Simulation summary

SevenNet-0 (machine-learned potential) gives MgZn4Se2STe2 (#8) a speed of sound (shear waves, polycrystal) of 1.868 km s⁻¹ and an elastic Debye temperature θD of 211.6 K. PBEsol predicts that In3P2Sb (#119) (at a pressure of 1 GPa) has a cell volume per atom of 27.8 Å³ per atom. PET-MAD-S 1.6 (machine-learned potential) gives Na3WO3F3 (#146) a modulus of rigidity (Hill average) of 27.85 GPa, a Young's modulus E in the Hill approximation of 70.87 GPa, a single-crystal elastic constant C11 of 96.75 GPa, a single-crystal elastic constant C12 of 38.94 GPa, a single-crystal elastic constant C13 of 32.06 GPa and a single-crystal elastic constant C33 of 73.23 GPa. LDA gives Ag2PbSnCl6 (#146) a modulus of rigidity (Hill average) of 4.48 GPa, a Young's modulus E in the Hill approximation of 12.78 GPa, a single-crystal elastic constant C11 of 54.81 GPa, a single-crystal elastic constant C12 of 48.56 GPa, a single-crystal elastic constant C13 of 26.57 GPa and a single-crystal elastic constant C33 of 22.39 GPa. PBEsol predicts that Sc6Pd3LiAg2 (#71) has a cell volume per atom of 18.2 Å³ per atom. HSE06+D3(BJ) gives skippenite (Bi2Se2Te) (at a pressure of 3 GPa) a calculated direct gap Eg,dir of 0.941 eV. As measured, Bi2Se2Te (alloy, R-3m) at ambient pressure has a band gap of 0.25 eV (ARPES at 10-80 K). r2SCAN gives Ir2Cu2Pd (#12) a unit-cell edge length a of 4.671 Å, a unit-cell edge length b of 2.699 Å, a c of 10.77 Å, a density of 15.28 g/cm^3, an average nearest-neighbor distance ⟨dNN⟩ of 2.629 Å and an avg. distance from Pd to its 12 NNs of 2.663 Å. PBEsol predicts that TaVMo2 (Cmmm) has a B0 of 242 GPa.